DFT results

vdW-DF-cx run on Ga2AlBN4 [#8], pressure: 6 GPa finished: calculated smallest direct gap = 1.898 eV
DFT (PBEsol) run on delafossite CuAlO2 [R-3m], -1.6% biaxial strain in the (0001) plane finished: lattice constant a = 2.805 Å, lattice constant c = 17.01 Å, density = 5.264 g/cm³, mean distance to the nearest neighbour = 1.866 Å, shortest distance from Al to its first shell of neighbours = 1.892 Å, longest distance from Al to its first shell of neighbours = 1.892 Å [measured: unstrained CuAlO2 (R-3m): a = 2.861, c = 16.974 Å (powder X-ray diffraction); unstrained CuAlO2 (rhombohedral, R-3m): density = 5.104 g/cm³ (X-ray)]
DFT (PBEsol) run on ordered Ge0.75Si0.25O2 [#148], +1.2% isotropic strain within the (0001) plane finished: electron effective mass = 0.19 m_e
PBE0@PBE run on Li2TaNbO6 [#148], +4.5% isotropic strain within the (0001) plane finished: calculated band gap = 5.23 eV
DFT (PBE) run on Cd5Sn [#155] finished: lowest optical phonon at the zone centre (negative if imaginary) = 25.89 cm⁻¹
DFT-LDA run on elemental iron [#139], uniaxial [100] strain of +1.6% finished: volume = 10.1 Å³/atom [measured: unstrained Fe (Im-3m): volume = 11.77 Å³/atom (300 K, diffraction)]
DFT (PBE) run on LaPd2Si2 [#139] finished: volume = 18.5 Å³/atom
AM05 run on LiBSe2 [#156] (remark: doubtful: the gap is so narrow that the bands may be crossed or inverted) finished: calculated smallest direct gap = 0.110 eV